First-principles data

Within r2SCAN, sodium bismuth oxide (Na3BiO3) (space group I-43m) is found to have a mean atomic volume of 15.8 Å³ per atom.
defect chalcopyrite CdAl2S4 (space group I-4) was studied in r2SCAN, where its mean atomic volume equals 22.7 Å³ per atom. Experiment gives CdAl2S4 (I-4) a volume of 22.82 Å³/atom (diffraction).
molybdenum(IV) selenide (space group P-6m2) was studied in r²SCAN+rVV10, where its mean atomic volume equals 22.6 Å³ per atom.
Sc2Se2Te (space group Immm) was studied in r²SCAN+rVV10, where its mean atomic volume equals 26.6 Å³ per atom.
strontium manganese hafnium oxide (Sr2MnHfO6) (space group I4/m) was studied in r²SCAN+U, where its mean atomic volume equals 12.3 Å³ per atom.
strontium yttrium iron oxide (Sr2YFe3O8) (space group P4/mmm) was studied in r²SCAN+U, where its mean atomic volume equals 12.5 Å³ per atom. In the lab, it shows a volume of 12.52 Å³/atom (diffraction).
Within r2SCAN, BCu2InS4 (space group I-4) is found to have a mean atomic volume of 17.5 Å³ per atom.
Within r²SCAN+U, α-iron(II) orthosilicate is found to have a mean atomic volume of 11.1 Å³ per atom. As measured, it has a volume of 10.96 Å³/atom (296 K, diffraction).
calcium vanadium fluoride (CaVF5) (space group C2/c) was studied in r²SCAN+U, where its mean atomic volume equals 14.5 Å³ per atom.
CuInSTe (space group Cc) was studied in r²SCAN+rVV10, where its mean atomic volume equals 25.0 Å³ per atom.
Within r²SCAN+rVV10, ClF8Ta (space group Pcca) is found to have a mean atomic volume of 14.4 Å³ per atom. Experimentally, it has a volume of 15.48 Å³/atom (diffraction).
Within r²SCAN+rVV10, AsSSe (space group P21) is found to have a mean atomic volume of 26.7 Å³ per atom.
manganese selenogallate (space group I-42m) was studied in r2SCAN, where its mean atomic volume equals 24.9 Å³ per atom. Experiment gives MnGa2Se4 (I-4) a volume of 24.76 Å³/atom (diffraction).
ordered Ba0.5Sr0.5ZrO3 (space group Cmmm) was studied in r2SCAN, where its mean atomic volume equals 14.5 Å³ per atom.
AgBi3O10P2 (space group P1) was studied in r2SCAN, where its mean atomic volume equals 14.1 Å³ per atom.
Within r2SCAN, TiP-type HfAs (space group P63/mmc) is found to have a mean atomic volume of 19.8 Å³ per atom.
Within r2SCAN, stannite CuZn2InS4 (space group I-42m) is found to have a mean atomic volume of 20.4 Å³ per atom.
barium gallate (space group P6322) was studied in r2SCAN, where its mean atomic volume equals 15.9 Å³ per atom.
Within r²SCAN+rVV10, diarsenic triselenide (space group R-3m) is found to have a mean atomic volume of 23.1 Å³ per atom. Measurements on As2Se3 (P21/c) find a volume of 25.62 Å³/atom (diffraction).
Within r2SCAN, magnesium hafnium oxide (Mg6HfO8) (space group Fm-3m) is found to have a mean atomic volume of 10.5 Å³ per atom.
Within r²SCAN+U+rVV10, Cl10K4OW2 (space group I4/mmm) is found to have a mean atomic volume of 25.7 Å³ per atom. In experiments on Cl10K4OW2 (I4/mmm), the volume is 26.40 Å³/atom (diffraction).
Within r2SCAN, stillwellite-type PrGeBO5 (space group P31) is found to have a mean atomic volume of 12.0 Å³ per atom.
Within r2SCAN, B6GaO18ScSr6 (space group R-3) is found to have a mean atomic volume of 11.9 Å³ per atom.
ordered SiTe0.5Se1.5 (space group Cm) was studied in r²SCAN+rVV10, where its mean atomic volume equals 30.0 Å³ per atom.